DFT results

crystal	space group	case	method	remark	result	experiment
MgZnNiO3	P3m1	-	HSE06	-	computed least direct gap 4.02 eV; density 5.80 g/cm³; energy above competing phases 57 meV/atom	-
LuSb3O9	P2_1/m	Ag_i center	r²SCAN	-	volume that one added Ag atom takes up 20.1 Å³; change of the cell's net moment with one Ag atom added 0.00 μB	-
ZnGaSbTe	Pmm2	-	r²SCAN+rVV10	-	formation energy -0.4 eV/atom	-
Rb3BO3	R-3c	-	r²SCAN	-	net magnetic moment 0.0 μB/atom	-
CuBeGaSe3	P21	(100) surface	r²SCAN+rVV10	-	surface energy 0.5 J/m2	-
TlBaBi2Nb3O12	R32	-	r²SCAN	-	formation energy -2.4 eV/atom	-
Mn2RhTe2	P-4m2	-	r²SCAN	the magnetic order is undecided	largest atomic moment 4.25 μB; magnetisation 0.96 T; size of the spin polarisation at Fermi level 74 %; lead of parallel spins over the best other order 1.8 meV per magnetic atom	-
BaZnSi	P6_3/mmc	-	r²SCAN	-	computed band gap 0.0 eV	-
double perovskite La2CoFeO6	R-3	-	r²SCAN+U	-	net magnetic moment 0.5 μB/atom	-
CaRh2Sn	Fm-3m	-	HSE06	-	computed band gap 0.0 eV	-
AgMgBeAlTe4	P3m1	-	r²SCAN+rVV10	-	net magnetic moment 0.0 μB/atom	-
zinc-blende CdS	F-43m	-	HSE06	-	formation energy -0.8 eV/atom	formation enthalpy = -147.6 kJ/mol (powder, 298 K, oxide melt drop solution calorimetry)